Simulation summary

## YbPO4 (space group I41/amd)
r2SCANh results
calculated energy band gap: 3.17 eV

## spinel Cr2Se4Zn
HSE06 results
calculated energy band gap: 1.17 eV
lab value: optical gap = 1.3 eV (spinel, 298 K)

## stannite Cu2ZnGeSe4 (space group I-42m)
r2SCANh results
calculated energy band gap: 0.75 eV
lab value: Cu2ZnGeSe4 (I-4): band gap = 1.38 eV (powder, diffuse reflectance)

## silver indium telluride (space group I-42d, no. 122), geometry: r2SCAN-rVV10
r2SCANh results
calculated energy band gap: 1.07 eV
lab value: band gap = 1.0 eV (bulk)

## orpiment (arsenic trisulfide)
HSE06 results
remark: it relaxed far from the starting structure
calculated energy band gap: 3.10 eV
lab value: band gap = 2.5 eV (monoclinic)

## orthorhombic calcium bromide
vdW-DF3-opt2 results
calculated energy band gap: 4.44 eV

## CuGeLa3Se7 (space group P63, no. 173)
r2SCAN0 results
calculated energy band gap: 3.16 eV
lab value: band gap = 2.0 eV (hexagonal, approximate value)

## CsGdTe3Zn (space group Cmcm, no. 63)
HSE06 results
calculated energy band gap: 2.21 eV
lab value: band gap = 2.13 eV (single crystal, single-crystal optical absorption)

## forsterite (magnesium orthosilicate) (space group Pnma, no. 62)
r2SCAN0 results
calculated energy band gap: 8.07 eV
lab value: band gap = 8.7 eV (forsterite, 300 K, normal-incidence specular reflectance)

## BiKSe2 (space group R-3m, no. 166), geometry: r2SCAN-rVV10
PBE0 results
calculated energy band gap: 2.36 eV
lab value: band gap = 1.09 eV (powder, diffuse reflectance)

## BrCdHgS (space group Cmmm, no. 65)
rev-vdW-DF2 results
calculated energy band gap: 0.00 eV
lab value: BrCdHgS (orthorhombic): band gap = 2.41 eV

## thallium vanadium sulfide (space group I-43m, no. 217), geometry: r2SCAN-rVV10
r2SCAN0 results
calculated energy band gap: 3.61 eV
lab value: band gap = 1.76 eV (cubic, photoconductivity)

## BrCsI2Pb (space group Pnma, no. 62)
r2SCAN, corrected for spin-orbit coupling results
calculated energy band gap: 1.10 eV

## rutile-type manganese(II) fluoride, geometry: r2SCAN+U
PBEsol with ACBN0's U's results
calculated energy band gap: 5.69 eV
lab value: band gap = 9.0 eV (rutile)

## FeLa4Sb2Se10 (space group Pbcm, no. 57)
HSE06 results
calculated energy band gap: 1.84 eV

## K2SiO3 (space group P21/c)
r2SCAN0 results
calculated energy band gap: 6.67 eV